First-principles data

ordered Zr0.5Ti0.5S1.75Se0.25 (Cm, #8) by r2SCAN meta-GGA → average volume per atom 22.2 Å³ per atom
ordered KTa0.5Nb0.5O3 (Cm, #8) by PET-OMAD-S (machine-learned potential) (remark: doubtful) → average volume per atom 12.7 Å³ per atom
hafnium molybdenum phosphide (HfMo6P4) (P-6m2, #187) by GGA-PBEsol → DOS within ~0.4 eV of EF 0.664 states/eV per atom
palladium platinum selenide (PdPt3Se8) (R-3, #148), +2.4% biaxial (0001) strain at constant perpendicular cell length by GGA-PBEsol → DOS within ~0.4 eV of EF 0.624 states/eV per atom, E_strained − E_unstrained 17.10 meV/atom, avg. in-plane stress (+ = tension) 5.571 GPa
Ti-Cr compound TiCr2 (Fd-3m, #227), under 16 GPa by r2SCAN meta-GGA → average volume per atom 12.3 Å³ per atom; vs expt.: TiCr2 (P63/mmc) at ambient pressure: volume 14.05 Å³/atom (diffraction)
Ti2Co3Ni2Al3 (P4mm) by GGA-PBEsol → DOS within ~0.2 eV of EF 0.754 states/eV per atom, spin polarization near the Fermi level 3.40 %, max. atomic spin moment ms 0.457 μB
ordered Mg0.8Zn0.2S (R-3m, #166), constrained to the Mg4ZnSe5 lattice by r2SCAN meta-GGA → ⟨dNN⟩ 2.712 angstrom, mean bond length between the S site and its 6 nearest neighbours 2.718 angstrom
CaGe2O5 (P-1), -2.25% biaxial strain in the (001) plane by HSE06 hybrid DFT → average volume per atom 11.1 Å³ per atom; vs expt.: unstrained CaGe2O5 (P-1): volume 11.35 Å³/atom (diffraction)
strontium aluminum tin oxide (SrAl2SnO6) (P4/mmm, #123) by r2SCAN meta-GGA → theoretical density 5.791 g/cm^3, ⟨dNN⟩ 1.987 angstrom, lattice parameter a 3.736 angstrom, c-axis length 7.320 angstrom, mean bond length between the Sr site and its 12 nearest neighbours 2.721 angstrom
FePb4S2Te3 (I4mm) by PET-OMat-S (machine-learned potential) → lowest optical phonon frequency at Γ (imaginary shown as negative) -93.68 1/cm
silver gold mercury oxide (Ag3AuHg2O8) (P-1, #2), +2% [100] uniaxial strain by HSE06 hybrid DFT → calculated energy gap 1.99 eV
silver aluminum selenide (AgAlSe2) (P-4m2, #115), ε_biax = -1.5% in the (001) plane by AM05 → calculated energy gap 0.79 eV; vs expt.: unstrained AgAlSe2 (I-42d): band gap 2.55 eV
Ru-Fe-Co-Ga compound RuFeCoGa (P42/mmc, #131) by r2SCAN meta-GGA → DOS within ~0.4 eV of EF 0.587 states/eV per atom, spin polarization near the Fermi level -24.20 %, max. atomic spin moment ms 3.040 μB, configurational energy (F-43m ordering taken as zero) -6.486 meV/atom
TaPdCuIn (F-43m) by HSE06 hybrid DFT (remark: doubtful: it includes the strain energy of another functional's geometry) → formation enthalpy -0.15 eV atom⁻¹
ordered Cd2SnSe0.5Te2.5 (P3m1, #156) by HSE06 hybrid DFT → DOS within ~0.4 eV of EF 0.120 states/eV per atom
ZrFeCoSi (P4222), on the lattice of TiFeCoSi by GGA-PBEsol → ⟨dNN⟩ 2.384 angstrom, mean first-shell distance at the Zr site 2.607 angstrom
HfZr4Zn5 (P4/mmm) by r2SCAN meta-GGA → lattice parameter a 3.313 angstrom, c-axis length 16.58 angstrom, theoretical density 7.938 g/cm^3, ⟨dNN⟩ 2.863 angstrom, minimum first-shell coordination distance d_min of Zn 2.836 angstrom, longest Zn bond length in the first coordination shell 3.362 angstrom
Nb-Ir compound Nb5Ir (Cmmm, #65), under 8 GPa by GGA-PBEsol → DOS within ~0.2 eV of EF 0.572 states/eV per atom
Ni-Li-Ga compound Ni3Li3Ga2 (Pmmm, #47) by vdW-DF3-opt1 → DOS within ~0.2 eV of EF 0.393 states/eV per atom
hafnium aluminum nitride (Hf5Al2N3) (R-3m, #166) by PET-MAD-S 1.6 (machine-learned potential) → elastic tensor component C44 139.4 GPa, Poisson's ratio (Voigt–Reuss–Hill average) 0.204, polycrystalline longitudinal sound velocity 5.348 km s⁻¹, speed of sound (shear waves, polycrystal) 3.261 km s⁻¹, Debye temperature from elastic wave velocities 436.6 K
HfAgSiAs (P4/nmm) by GGA-PBEsol → average volume per atom 17.2 Å³ per atom
ordered MgSe0.125Te0.875 (Fmm2, #42) by r2SCAN meta-GGA → average volume per atom 32.7 Å³ per atom
Y-Au-Ga-Al compound YAu2GaAl (P4/nmm, #129), ε_biax = -1.6% in the (001) plane by r2SCAN meta-GGA → lattice parameter a 4.209 angstrom, c-axis length 10.88 angstrom, theoretical density 9.980 g/cm^3, ⟨dNN⟩ 2.660 angstrom, minimum first-shell coordination distance d_min of Y 3.195 angstrom, longest Y bond length in the first coordination shell 3.482 angstrom
ordered Ba0.5Ca0.5Ta0.5Nb0.5O3 (F-43m, #216) by r2SCAN meta-GGA → calculated energy gap 0.00 eV
scandium indium selenide (ScInSe2) (R-3m, #166) by r2SCAN meta-GGA → formation enthalpy -1.37 eV atom⁻¹
Al8N4AsP3 (Cm, #8) by TPSSh → calculated Eg^dir 0.602 eV
K2TaSBr5 (I4mm, #107) by PET-OMAD-S (machine-learned potential) → formation enthalpy -1.38 eV atom⁻¹
ordered IrSnSe0.5S0.5 (Pc, #7), ε_biax = +1.2% in the (010) plane by r2SCAN+rVV10+SOC → me* 1.69 m_e
In2HfC (P63/mmc) by HSE06 hybrid DFT → calculated energy gap 0.00 eV
hafnium nickel silicide (Hf2NiSi2) (C2/m, #12), +2.4% biaxial (001) strain at constant perpendicular cell length by HSE06 hybrid DFT → DOS within ~0.2 eV of EF 0.367 states/eV per atom, E_strained − E_unstrained 20.62 meV/atom, avg. in-plane stress (+ = tension) 8.453 GPa
Ta6GaAl (P-6m2) by r2SCAN meta-GGA → average volume per atom 17.4 Å³ per atom
scandium phosphide (ScP) (P-6m2, #187), +1.5% [11-20] uniaxial strain by GGA-PBEsol → calculated energy gap 0.00 eV; vs expt.: unstrained ScP (Fm-3m): band gap 1.1 eV